DFT results

At the r2SCAN level, MgV2O4 (I41/amd) (at 10 GPa) shows a max. atomic spin moment m_s of 1.726 μB. As measured, MgV2O4 (I41/amd) at ambient pressure has an ordered moment of 0.7 μB (for V, neutron diffraction).
At the HSE06 level, USn3 (P4/mmm) (+1.5% biaxial strain in the (110) plane) (remark: doubtful: the result may have an error that comes from the set-up or the analysis) shows a max. atomic spin moment m_s of 2.530 μB.